Calculations on As7 Ga6 In1 (R3m, no. 160) with MACE-MPA-0 (machine-learned potential) (remark: without LO-TO splitting) yield a top zone-centre optical mode of 251 cm⁻¹. Calculations on Ir1 Si2 (C2/m, no. 12) with MACE-MPA-0 (machine-learned potential) (remark: without LO-TO splitting) yield a top zone-centre optical mode of 460 cm⁻¹. With SevenNet-0 (machine-learned potential), we obtain for YMn3Zn9 (C2/m) (remark: not the ground state; without LO-TO splitting) a top zone-centre optical mode of 221 cm⁻¹. With MACE-MPA-0 (machine-learned potential), we obtain for Sc5In3 (P63/mcm) (remark: without LO-TO splitting) a top zone-centre optical mode of 233 cm⁻¹. Calculations on InGa4AlN6 (P3) with PBEsol (remark: without LO-TO splitting) yield a top zone-centre optical mode of 717 cm⁻¹. With MACE-MPA-0 (machine-learned potential), we obtain for Ca5Cd2 (C2/c) (remark: doubtful: it relaxed to a cell whose proportions differ from the given one's by over 8%; without LO-TO splitting) a top zone-centre optical mode of 162 cm⁻¹. With PBEsol, we obtain for La1 P1 Pb1 Se1 (R3m, no. 160) (remark: without LO-TO splitting) a top zone-centre optical mode of 240 cm⁻¹. With PET-OMat-S (machine-learned potential), we obtain for Bi2 Hg1 Sn2 (I4/mmm, no. 139) (remark: without LO-TO splitting) a top zone-centre optical mode of 121 cm⁻¹. With MACE-MPA-0 (machine-learned potential), we obtain for Ag1 Au3 Cr2 Ni2 (Fmmm, no. 69) (remark: without LO-TO splitting) a top zone-centre optical mode of 232 cm⁻¹. Calculations on Al6 Co5 (Immm, no. 71) with PET-OMat-S (machine-learned potential) (remark: without LO-TO splitting) yield a top zone-centre optical mode of 393 cm⁻¹. With PBEsol, we obtain for Ag2 Ba2 O2 S2 Zn1 (I4/mmm, no. 139) (remark: without LO-TO splitting) a top zone-centre optical mode of 409 cm⁻¹. Calculations on Y2H2FBr3 (P3m1) with PET-MAD-S 1.6+D3(BJ) (machine-learned potential) (remark: without LO-TO splitting) yield a top zone-centre optical mode of 1281 cm⁻¹. With r2SCAN, we obtain for K3NbO8 (I-42m) (remark: without LO-TO splitting) a top zone-centre optical mode of 912 cm⁻¹. In the lab, K3NbO8 (I-42m) shows a highest zone-centre phonon of 840 cm⁻¹ (powder, room-temperature Raman). Calculations on Ni3ZnAl2 (P4/mmm) with PET-OMat-S (machine-learned potential) (remark: without LO-TO splitting) yield a top zone-centre optical mode of 335 cm⁻¹. Calculations on Al5 As1 P2 Sb2 (Imm2, no. 44) with PET-OMAD-S (machine-learned potential) (remark: without LO-TO splitting) yield a top zone-centre optical mode of 407 cm⁻¹. With MACE-MPA-0 (machine-learned potential), we obtain for Al1 Co2 Ga2 (P-3m1, no. 164) (remark: without LO-TO splitting) a top zone-centre optical mode of 312 cm⁻¹. With MACE-MPA-0 (machine-learned potential), we obtain for Mo5 Nb1 Ta6 (Immm, no. 71) (remark: without LO-TO splitting) a top zone-centre optical mode of 208 cm⁻¹. With SevenNet-0 (machine-learned potential), we obtain for Al1 Ge1 O6 Ta1 (P4_2nm, no. 102) (remark: without LO-TO splitting) a top zone-centre optical mode of 823 cm⁻¹. Calculations on Hg1 S6 Zn5 (P1, no. 1) with Stillinger-Weber (force field) (remark: doubtful: it relaxed to a cell whose proportions differ from the given one's by over 8%; without LO-TO splitting) yield a top zone-centre optical mode of 497 cm⁻¹. With PET-MAD-S 1.6 (machine-learned potential), we obtain for N3 Sc1 W1 (Pmc2_1, no. 26) (remark: without LO-TO splitting) a top zone-centre optical mode of 921 cm⁻¹. Calculations on Al3 Ni2 Ru3 Ti2 (P4mm, no. 99) with PET-OMat-S (machine-learned potential) (remark: without LO-TO splitting) yield a top zone-centre optical mode of 391 cm⁻¹. With r2SCAN+D3(BJ), we obtain for Am1 N1 Te1 (P4/nmm, no. 129) (remark: doubtful; without LO-TO splitting) a top zone-centre optical mode of 488 cm⁻¹. Calculations on CaLaMn4As4 (P4/mmm) with HSE06 (remark: without LO-TO splitting) yield a top zone-centre optical mode of 230 cm⁻¹. Calculations on Hg1 V8 (I4/mmm, no. 139) with PET-MAD-S 1.6 (machine-learned potential) (remark: without LO-TO splitting) yield a top zone-centre optical mode of 303 cm⁻¹.